Calculated properties

cubic ZrN (-2.4% uniaxial strain along [001]) was studied in GGA-PBEsol, where its ρ(300 K) equals 10.6 μΩ·cm. Experiment gives unstrained ZrN (cubic, Fm-3m) a resistivity of 20 μΩ cm (293 K).

Within HSE, BeZn4S3Te2 (space group R3m, No. 160) is found to have a calculated lowest direct band-gap energy E_dir of 1.430 eV.

löllingite (FeAs2) (at 2 GPa) was studied in HSEsol (remark: doubtful: the k-points may have missed a band edge, or a crossing of bands), where its calculated energy gap equals 1.21 eV. As measured, FeAs2 (marcasite, Pnnm) at ambient pressure has a band gap of 0.2 eV (single crystal, electrical resistivity).

Within EAM (force field), Ti2PtAgAl2 (space group P-6m2, No. 187) is found to have a cell volume per atom of 17.1 A^3/atom.

SrNi2B2N (space group I4/mmm) (on the lattice of SrRh2B2N) was studied in r²SCAN, where its ρλ figure of merit for c-axis transport equals 14.96 10⁻¹⁶ Ω m².

CuAlSnSe4 (space group I-4) (+2% biaxial strain in the (001) plane) was studied in PET-OMAD-S (machine-learned potential), where its energy relative to the unstrained structure equals 2.676 meV atom⁻¹ and its mean in-plane stress σ∥ (positive = tensile) equals 0.864 GPa.

Rb2NaRhI4Br2 (space group C2/m, No. 12) (at 1 GPa) was studied in rev-vdW-DF2, where its calculated energy gap equals 1.14 eV.

SrCaCdAsSb (space group Cmc2_1, No. 36) (-1% uniaxial strain along [100]) was studied in HSE, where its calculated lowest direct band-gap energy E_dir equals 1.154 eV, its energy relative to the unstrained structure equals 0.728 meV atom⁻¹ and its σ (uniaxial, tension positive) equals -0.785 GPa.

Within HISS, AlIn3N4 (space group P-43m) (on the lattice of ScIn3N4) is found to have a calculated lowest direct band-gap energy E_dir of 1.934 eV.

In4GaAl3As8 (space group P-4m2, No. 115) was studied in HSE, where its calculated energy gap equals 1.26 eV.

Au (space group Fm-3m, No. 225) (+3% biaxial strain in the (111) plane) was studied in N12, where its ab-plane ρ × λ equals 8.741 10⁻¹⁶ Ω m², its ρλ figure of merit for c-axis transport equals 8.453 10⁻¹⁶ Ω m² and its mean in-plane stress σ∥ (positive = tensile) equals 3.980 GPa.

Cd2Hg2ZnSe5 (space group Cm) (on the lattice of Cd2Hg2ZnS5) was studied in Stillinger-Weber (force field) (remark: without LO-TO splitting), where its highest Γ-point phonon frequency equals 341 cm⁻¹.